DFT results

Al4AsPSb2 in Pm
functional: PBE+D3
remark: without LO-TO splitting
top zone-centre optical mode: 404 cm⁻¹

B$_4$Al$_2$N$_5$P in P3m1
functional: MACE-MPA-0 (machine-learned potential)
remark: without LO-TO splitting
top zone-centre optical mode: 1125 cm⁻¹

TiCo$_4$Ge in P$\bar{6}$m2
functional: MACE-MPA-0 (machine-learned potential)
remark: without LO-TO splitting
top zone-centre optical mode: 270 cm⁻¹

ringwoodite (dimagnesium silicate)
functional: DFT-PBE
remark: without LO-TO splitting
top zone-centre optical mode: 794 cm⁻¹
observed: highest zone-centre phonon = 837 cm⁻¹ (spinel, powder, micro-Raman)

CoLiF$_4$ in P2$_1$/c, -3% [100] uniaxial strain
functional: DFT-PBE
remark: not the ground state; without LO-TO splitting
top zone-centre optical mode: 568 cm⁻¹

Mg3ZnO4 in P4/mmm
functional: MACE-MPA-0+D3(BJ) (machine-learned potential)
remark: without LO-TO splitting
top zone-centre optical mode: 568 cm⁻¹

wurtzite InN in P63mc, +3% biaxial strain in the (0001) plane, other dimensions held
functional: DFT-PBEsol
remark: without LO-TO splitting
top zone-centre optical mode: 519 cm⁻¹
observed: InN (F-43m): highest zone-centre phonon = 457 cm⁻¹ (film, Raman scattering)

YScInN3 in P3m1
functional: PET-OMat-S (machine-learned potential)
remark: without LO-TO splitting
top zone-centre optical mode: 574 cm⁻¹

wurtzite zinc(II) oxide in P6$_3$mc
functional: DFT-PBE
remark: without LO-TO splitting
top zone-centre optical mode: 511 cm⁻¹
observed: highest zone-centre phonon = 551.7 cm⁻¹ (single crystal, 10 K, inelastic neutron scattering)

MgTiO3 in Pm-3m
functional: DFT-PBEsol
remark: without LO-TO splitting
top zone-centre optical mode: 642 cm⁻¹
observed: MgTiO3 (R-3): highest zone-centre phonon = 714 cm⁻¹ (powder, 293 K, Raman spectroscopy)

HfZrN2 in P4/mmm, +1.6% biaxial strain in the (001) plane
functional: PET-MAD-S 1.6 (machine-learned potential)
remark: without LO-TO splitting
top zone-centre optical mode: 500 cm⁻¹

ordered Sn$_{0.25}$Si$_{0.75}$ in P3m1
functional: GFN1-xTB (tight binding)
remark: without LO-TO splitting
top zone-centre optical mode: 449 cm⁻¹

2H-gallium(III) arsenide, -2.25% [11$\bar{2}$0] uniaxial strain
functional: DFT-r2SCAN
remark: without LO-TO splitting
top zone-centre optical mode: 277 cm⁻¹
observed: GaAs (P63mc): highest zone-centre phonon = 267 cm⁻¹ (nanostructure, Raman scattering at room temperature)

NiPt$_2$Co in Pmm2
functional: EAM (force field)
remark: without LO-TO splitting
top zone-centre optical mode: 252 cm⁻¹

PtP$_2$ (platinum diphosphide) in C2/c
functional: SevenNet-l3i5 (machine-learned potential)
remark: without LO-TO splitting
top zone-centre optical mode: 432 cm⁻¹

Ba2ZrSnO6 in Fm-3m
functional: SevenNet-0 (machine-learned potential)
remark: without LO-TO splitting
top zone-centre optical mode: 726 cm⁻¹

TiNbSn$_2$O$_6$ in I4mm
functional: SevenNet-0 (machine-learned potential)
remark: doubtful: it relaxed to a cell whose proportions differ from the given one's by over 8%; without LO-TO splitting
top zone-centre optical mode: 848 cm⁻¹

WGe2 in I4/mmm, +1% biaxial strain in the (100) plane
functional: CHGNet 0.3.0 (machine-learned potential)
remark: without LO-TO splitting
top zone-centre optical mode: 183 cm⁻¹

CoFeNi in I4mm
functional: MEAM (force field)
remark: without LO-TO splitting
top zone-centre optical mode: 279 cm⁻¹

Ru2B3 in P63/mmc
functional: DFT-PBEsol
remark: without LO-TO splitting
top zone-centre optical mode: 728 cm⁻¹

TiAl$_2$SrO$_6$ in R32
functional: rigid-ion Morse (force field)
remark: without LO-TO splitting
top zone-centre optical mode: 868 cm⁻¹

AgPtMnGe in F$\bar{4}$3m
functional: PET-OMat-S (machine-learned potential)
remark: without LO-TO splitting
top zone-centre optical mode: 176 cm⁻¹

InS (indium(II) sulfide), 2D slab
functional: PET-OMAD-S+D3(BJ) (machine-learned potential)
remark: without LO-TO splitting
top zone-centre optical mode: 297 cm⁻¹

Hf$_2$CN in P4/mmm, (001)-plane biaxial strain: -1.6%
functional: DFT-PBE
remark: without LO-TO splitting
top zone-centre optical mode: 574 cm⁻¹

ordered TaAs$_{0.5}$P$_{0.5}$ in Imm2, +4.5% [010] uniaxial strain, lateral dimensions fixed
functional: DFT-PBE
remark: without LO-TO splitting
top zone-centre optical mode: 361 cm⁻¹

Se (elemental selenium) in P3$_1$21
functional: PBE+D3(BJ)
remark: without LO-TO splitting
top zone-centre optical mode: 203 cm⁻¹
observed: highest zone-centre phonon = 29.5 meV (trigonal, A1 mode, Raman)

Ga2PAs in P3m1, at 4.5 GPa
functional: DFT-PBE
remark: without LO-TO splitting
top zone-centre optical mode: 370 cm⁻¹

GaZnHgAs$_2$ in P2/m
functional: PET-MAD-S 1.6 (machine-learned potential)
remark: without LO-TO splitting
top zone-centre optical mode: 187 cm⁻¹

Ni$_2$RuSi$_6$ in P$\bar{3}$m1
functional: PET-OMat-S (machine-learned potential)
remark: without LO-TO splitting
top zone-centre optical mode: 366 cm⁻¹

rock-salt tantalum monocarbide in Fm$\bar{3}$m, +3% [001] uniaxial strain
functional: DFT-r2SCAN
remark: without LO-TO splitting
top zone-centre optical mode: 546 cm⁻¹

PbRe$_2$ in I4/mmm
functional: DFT-PBEsol
remark: without LO-TO splitting
top zone-centre optical mode: 201 cm⁻¹

Al$_3$Ga$_4$As$_7$ in R3m, R3m-type order, 14% pairs of dissimilar atoms
functional: PET-MAD-S 1.6+D3(BJ) (machine-learned potential)
remark: without LO-TO splitting
top zone-centre optical mode: 389 cm⁻¹